DFT results

HSE06+D3(BJ) predicts that R-Nb2O5 (C2/m, #12) (remark: doubtful) has a hole eff. mass (directional harmonic avg.) of 1.836 m_e. HSE predicts that PdCo2PtIn2 (P3m1, #156) has a ΔHf of -0.39 eV/atom. r²SCAN gives CaPdGa (P21/c, #14) (biaxially strained by +2% in the (100) plane) an a-axis length of 5.830 Å, a lattice parameter b of 5.913 Å, a unit cell dimension c of 8.089 Å, a ρ of 5.663 g/cm^3, a ⟨dNN⟩ of 2.659 Å and a minimum distance from Ga to its nearest neighbors of 2.477 Å. HSE gives ScBiTe (P4/nmm) a mean atomic volume of 27.0 Å³/atom. HSE predicts that CrMo3 (Fm-3m) (at 5 GPa) (remark: doubtful) has an average electron speed at the Fermi level of 4.320 10⁵ m/s. r²SCAN gives AuCuIn2Pb4 (P3m1) (remark: doubtful) a near-Fermi-level density of states (DOS, window half-width ≈ 0.2 eV) of 0.396 states/eV per atom. GGA-PBEsol gives SrMg2PbGe (I4mm, #107) a ΔHf of -0.40 eV/atom. MACE-MPA-0 (machine-learned potential) predicts that AgHgAl2O4 (P-6m2, #187) has a frequency of the lowest Γ-point optical mode (negative values denote imaginary frequencies) of 22.70 cm^-1. GGA-PBEsol gives Al2NP (Pmn21, #31) a Hill-averaged shear modulus GH of 51.79 GPa, a VRH Young's modulus of 135.7 GPa, a Poisson's ratio from the Hill-averaged bulk and shear moduli of 0.310, an empirical-model Hv of 7.820 GPa, a polycrystalline P-wave velocity of 8.174 km s⁻¹ and a polycrystalline shear wave velocity of 4.286 km s⁻¹. TASK gives SrZnO2 (R-3m, #166) (biaxially strained by -2% in the (10-10) plane) a calculated minimum direct energy gap of 4.451 eV. When SrZnO2 (Pnma) is measured, the band gap is 3.95 eV (nanostructure, optical absorption edge). GGA-PBEsol gives Fr2NiH4 (I4/mmm, #139) (at a pressure of 1.5 GPa) a calculated minimum direct energy gap of 1.221 eV. HSE gives KU2Te6 (Immm, #71) a calculated band gap of 0.00 eV. GGA-PBEsol predicts that Sn5GeN8 (R-3m) has a hole eff. mass (directional harmonic avg.) of 0.789 m_e. HSE gives La4FeCuCo2Ge8 (Cm) (at 2.5 GPa) a near-Fermi-level density of states (DOS, window half-width ≈ 0.4 eV) of 0.300 states/eV per atom. GGA-PBEsol predicts that ScHfSb (P4/nmm) has a C33 of 182.7 GPa, a C44 of 36.20 GPa, a Poisson's ratio from the Hill-averaged bulk and shear moduli of 0.323, a polycrystalline P-wave velocity of 4.140 km s⁻¹, a polycrystalline shear wave velocity of 2.118 km s⁻¹ and a Debye temperature from elastic constants of 251.5 K. HSE12 predicts that Al2Ga3N3As2 (C2, #5) (biaxially strained by +3% in the (001) plane) has a calculated band gap of 2.14 eV. GGA-PBEsol predicts that Gd6CoTe2 (P-62m) (-1% uniaxial strain along [0001]) has a mean atomic volume of 25.7 Å³/atom. r²SCAN predicts that Ga7NP6 (R3m) has a ΔHf of -0.42 eV/atom. GGA-PBEsol gives KS (P63/mmc, #194) (atoms initially in the NiAs-type arrangement) a calculated band gap of 0.00 eV. GW (G₀W₀@r2SCAN) gives Y4Bi2Se9 (P-1, #2) a calculated minimum direct energy gap of 2.715 eV. HSE06+D3 gives C4H5N3O2 (P1, #1) (uniaxially strained by +2% along [010], zero transverse strain) (remark: doubtful) a conduction-band effective mass of 2.76 m_e. GGA-PBEsol gives In6N4PAs (P3m1, #156) (biaxially strained by +2% in the (0001) plane) a mean atomic volume of 19.2 Å³/atom. MGGAC predicts that BaCaHg2Bi4 (Imma, #74) (remark: doubtful) has a near-Fermi-level density of states (DOS, window half-width ≈ 0.4 eV) of 0.420 states/eV per atom. r²SCAN gives NiAg8In5 (Amm2) an a-axis length of 4.603 Å, a lattice parameter b of 3.110 Å, a unit cell dimension c of 36.34 Å, a ρ of 9.547 g/cm^3 and a ⟨dNN⟩ of 2.856 Å.